DFT results

At the DFT-r2SCAN level, Ag3Bi2AsSe6 (space group P-3m1) shows a volume of 23.7 A^3/atom. In the lab, unstrained V3Si (Pm-3n) shows a volume of 13.30 Å³/atom (diffraction). At the DFT-r2SCAN level, A15 V3Si (space group Pm-3n) (-3% (111) biaxial strain) shows a volume of 12.5 A^3/atom. At the DFT-PBE level, ordered Hf0.5Zr0.5AsP (space group Pm) (+1.2% strain applied along the [100] axis) shows a volume of 18.0 A^3/atom. According to DFT-PBE, Sn2CGe (space group P-4m2) has a volume of 22.5 A^3/atom. According to DFT-PBE, ordered W0.375Mo0.625N (space group C2/m) (remark: doubtful: the cells may differ in a second way, such as a distortion that only some of them made, so their differences needn't come from the stated change) has a volume of 10.1 A^3/atom. In experiments on unstrained InAg3 (Pm-3m), the volume is 17.79 Å³/atom (diffraction). According to PBE+D3(BJ), alpha′-InAg3 (space group Pm-3m) (+1.6% (111) biaxial strain) has a volume of 18.3 A^3/atom. According to DFT-PBE, RuMo (space group P-6m2) (-3.6% (0001) biaxial strain) has a volume of 14.1 A^3/atom. At the DFT-r2SCAN level, ordered Hf0.25Zr0.75C (space group Pm-3m) (+2% strain applied along the [111] axis) shows a volume of 13.1 A^3/atom. According to PET-OMAD-S (machine-learned potential), Ni2CoPtSi4 (space group Pm) (+1.6% strain applied along the [010] axis) has a volume of 12.5 A^3/atom. When ZrSiO4 (I41/amd) is measured, the volume is 10.90 Å³/atom (diffraction). According to DFT-PBEsol, ZrSiO4 (space group P2) has a volume of 18.9 A^3/atom. According to DFT-r2SCAN, ordered Ta0.2Nb0.8P (space group Amm2) has a volume of 16.0 A^3/atom. According to DFT-r2SCAN, VTiO3 (space group R3c) (-1% (10-10) biaxial strain) has a volume of 10.2 A^3/atom.